Simulation summary

tetragonal NdAg8Zn4 (I4/mmm, #139)
functional: r2SCAN
remark: 4f moments left out
net moment: 0.00 μB/atom

orthorhombic CeFe2GeC (Cmcm, #63)
functional: r2SCAN
net moment: 0.00 μB/atom

orthorhombic ScRhGa3 (Pnma, #62)
functional: r2SCAN
net moment: 0.00 μB/atom

monoclinic Li5Cu2Fe5O12 (C2, #5)
functional: r2SCAN+U+rVV10
net moment: 0.00 μB/atom

tetragonal AgCu2SbTe4 (I-4, #82)
functional: HSE06
net moment: 0.00 μB/atom

rhombohedral FeGaO3 (R-3, #148)
functional: r2SCAN+U
net moment: 0.00 μB/atom
lab value: FeGaO3 (orthorhombic Pc2_1n, Pna21): saturation moment per atom = 0.09 μB (ceramic, 5 K, vibrating sample magnetometry)

monoclinic CaV3O8 (P2_1/m, #11)
functional: r2SCAN+U
net moment: 0.00 μB/atom

orthorhombic CuGeON (Pmc2_1, #26)
functional: r2SCAN+rVV10
net moment: 0.00 μB/atom

bixbyite Dy2O3
functional: r2SCAN+rVV10
remark: 4f moments left out
net moment: 0.00 μB/atom

tolovkite (IrSbS) (P2_13, #198)
functional: r2SCAN
net moment: 0.00 μB/atom

tetragonal Ba3TiO5 (I4/mcm, #140)
functional: r2SCAN
net moment: 0.00 μB/atom

hexagonal BaAuP (P6_3/mmc, #194)
functional: r2SCAN
net moment: 0.00 μB/atom

Ba2CaTeO6 (Fm-3m)
functional: r2SCAN
net moment: 0.00 μB/atom

rhombohedral Ca3Rh7B2 (R-3m, #166)
functional: r2SCAN
net moment: 0.00 μB/atom

CaY2O4 (Pnma)
functional: PBE0
net moment: 0.00 μB/atom

trigonal InSn2Te3 (P-3m1, #164)
functional: optB86b-vdW
net moment: 0.00 μB/atom

rhombohedral Sc2SiI2 (R-3m, #166)
functional: r2SCAN
net moment: 0.00 μB/atom

orthorhombic CuPdO2 (Pmna, #53)
functional: r2SCAN
net moment: 0.00 μB/atom

orthorhombic Ac2BiTe (Pmmn, #59)
functional: r2SCAN
net moment: 0.00 μB/atom

Pd2Si (P-62m)
functional: r2SCAN
net moment: 0.00 μB/atom

LiV4O10 (P21)
functional: r2SCAN+U
remark: the magnetic order is undecided
net moment: 0.07 μB/atom

tetragonal Mg4Te3Se (P-4m2, #115)
functional: r2SCAN+rVV10
net moment: 0.00 μB/atom

tetragonal ZnIn2SnP4 (I-42m, #121)
functional: r2SCAN+rVV10
net moment: 0.00 μB/atom

triclinic HfZr3O8 (P1, #1)
functional: r2SCAN
net moment: 0.00 μB/atom

Cd4SiSe6 (Cc)
functional: r2SCAN+rVV10
net moment: 0.00 μB/atom

HfW2O8 (C2/c)
functional: r2SCAN+rVV10
net moment: 0.00 μB/atom

tetragonal MgZnS2 (P-4m2, #115)
functional: r2SCAN+rVV10
net moment: 0.00 μB/atom

rhombohedral RbY3S4 (R-3m, #166)
functional: r2SCAN
net moment: 0.00 μB/atom

monoclinic Al5As3Se3 (Cm, #8)
functional: HSE06
net moment: 0.00 μB/atom

MgAl2O4 spinel (Fd-3m, #227)
functional: PBE0
net moment: 0.00 μB/atom

LiAg3O2 (Ibam)
functional: r2SCAN
net moment: 0.00 μB/atom

CsI2F (P4/mmm)
functional: r2SCAN+rVV10
net moment: 0.00 μB/atom